Comparing methods with experiment: resistivity at 300 K

InBi (P4/nmm)
- expt.: 100 μΩ cm
- calculated, r²SCAN: 48 μΩ cm
- calculated, PBEsol+SOC: 78 μΩ cm
- calculated, GGA-PBEsol: 26.38 μΩ cm

Ba2N (R-3m)
- expt.: 160 μΩ cm (293 K, ideal resistivity)
- calculated, GGA-PBEsol: 113.1 μΩ cm
- calculated, r²SCAN: 71.53 μΩ cm

Ta (Im-3m)
- expt.: 12.3 μΩ cm (293 K)
- expt.: 13.4 μΩ cm (293 K)
- expt.: 13.5 μΩ cm (298 K)
- expt.: 12.4 μΩ cm (bcc, 293 K)
- calculated, GGA-PBEsol: 12.48 μΩ cm
- calculated, PBEsol+SOC: 13 μΩ cm
- calculated, the Boltzmann equation for a metal (on r²SCAN's electron-phonon coupling, with PBEsol's spin-orbit correction): 14.95 μΩ cm
- calculated, r²SCAN: 14.3 μΩ cm

CsCl-type PdCu
- expt.: 5.48 μΩ cm (polycrystal, 295 K, resistometry)
- calculated, GGA-PBEsol: 4.41 μΩ cm
- calculated, r²SCAN: 3.71 μΩ cm

hP12-WB2
- expt.: 23.49 μΩ cm (polycrystal, 295 K, four-point probe)
- calculated, r²SCAN: 11 μΩ cm
- calculated, PBEsol+SOC: 12 μΩ cm
- calculated, the Boltzmann equation for a metal (on r²SCAN's electron-phonon coupling, with PBEsol's spin-orbit correction): 12.45 μΩ cm

eta2-CuAl
- expt.: 11.4 μΩ cm
- calculated, GGA-PBEsol: 4.73 μΩ cm
- calculated, r²SCAN: 4.79 μΩ cm
- calculated, phonons alone in r²SCAN, at 300 K: 4.79 μΩ cm

Zr2CS MAX phase (P63/mmc)
- expt.: 176 μΩ cm (211 MAX phase, hexagonal, ceramic, 99.2% dense, 293.15 K, four-probe)
- calculated, phonons alone in r²SCAN, at 300 K: 16.11 μΩ cm
- calculated, GGA-PBEsol: 13.11 μΩ cm
- calculated, r²SCAN: 16.05 μΩ cm

LaBi (Fm-3m)
- expt.: 49.5 μΩ cm (single crystal, 300 K, AC transport in a PPMS)
- expt.: 76 μΩ cm (single crystal, 298 K)
- calculated, GGA-PBEsol: 39.22 μΩ cm

LiC6 (P6/mmm)
- expt.: 55.6 μΩ cm (along c, conductivity, first-stage graphite intercalation compound)
- expt.: 3.97 μΩ cm (in the basal plane, 300 K, stage 1)
- expt.: 50 μΩ cm (along c, 300 K, stage 1)
- expt.: 4 μΩ cm (in the basal plane, 300 K, stage 1)
- calculated, r²SCAN: 3.26 μΩ cm

L12-ordered CuAu3
- expt.: 3.7 μΩ cm (298 K, ordered, phonon part only)
- calculated, r²SCAN: 5.011 μΩ cm
- calculated, PBEsol+SOC: 6 μΩ cm
- calculated, GGA-PBEsol: 4.764 μΩ cm

Cu5Zn8 (I-43m)
- expt.: 10.7 μΩ cm (298 K)
- calculated, r²SCAN: 6.6 μΩ cm

Ga-I
- expt.: 14 μΩ cm (273 K)
- expt.: 15.05 μΩ cm (polycrystal, 293 K)
- expt.: 14.85 μΩ cm (295 K, residual resistivity subtracted)
- expt.: 13.7 μΩ cm (273 K)
- calculated, r²SCAN: 14.19 μΩ cm
- calculated, GGA-PBEsol: 12.71 μΩ cm

Ni3B (Pnma)
- expt.: 21 μΩ cm (298 K)
- calculated, r²SCAN: 17 μΩ cm

SrCr2As2 (I4/mmm)
- expt.: 430 μΩ cm (along c, 300 K, two-probe with soldered Sn contacts)
- expt.: 48 μΩ cm (in the basal plane, 300 K, four-probe)
- calculated, GGA-PBEsol: 44 μΩ cm

AlB2-type TiB2
- expt.: 6.7 μΩ cm (single crystal, 298 K, 16.5 and 90 deg from growth axis)
- expt.: 6.4 μΩ cm (single crystal, 298 K)
- calculated, r²SCAN: 6.83 μΩ cm
- calculated, phonons alone in r²SCAN, at 300 K: 6.69 μΩ cm
- calculated, GGA-PBEsol: 6.407 μΩ cm

Ni3Si (Pm-3m)
- expt.: 80 μΩ cm (295 K, lower end of the range 80–90 quoted in a review's table)
- expt.: 93 μΩ cm (293 K)
- expt.: 90 μΩ cm (295 K, upper end of the range 80–90 quoted in a review's table)
- calculated, r²SCAN: 36.36 μΩ cm
- calculated, GGA-PBEsol: 35.72 μΩ cm